Simulation summary

Compound; Space group; Case; experiment; Functional; Remark; Result
Hf5C4O; Immm; -; -; r2SCAN meta-GGA; -; "D_calc 12.82 g/cm^3; mean nearest-neighbour distance 2.258 Å; lattice parameter along the a axis 3.276 Å; unit-cell edge length b 4.602 Å; average distance from the Hf site to its 6 nearest neighbors 2.315 Å"
TaW5Mo4; P4/mmm; +3% equibiaxial strain in (001); -; PET-OMAD-S (machine-learned potential); -; average volume per atom 16.2 Å3/atom
V2CrIr9; P4/mmm; -; -; r2SCAN meta-GGA; -; formation energy from the elements -0.43 eV/atom
UFeSn; P-62m; -; -; DFT (PBEsol); doubtful; "D_calc 12.45 g/cm^3; mean nearest-neighbour distance 2.717 Å; lattice parameter along the a axis 6.967 Å; lattice constant c 3.927 Å; average distance from the Sn site to its 12 nearest neighbors 2.959 Å"
CaAgAs; P-62m; -; volume 21.32 Å³/atom (diffraction); SCAN; -; average volume per atom 21.1 Å3/atom
GeCl3F3Si; C2/m; at a pressure of 2 GPa; -; LC-ωPBE; -; computed energy gap 11.93 eV
Cu2CdSiSe3Te; Cm; -; -; HSE03; -; computed energy gap 1.21 eV
digallium pentatelluride; I4/m; +1% [100] uniaxial strain; -; MS-PBEl; doubtful; hole effective mass m_h* harmonically averaged over directions 0.417 m_0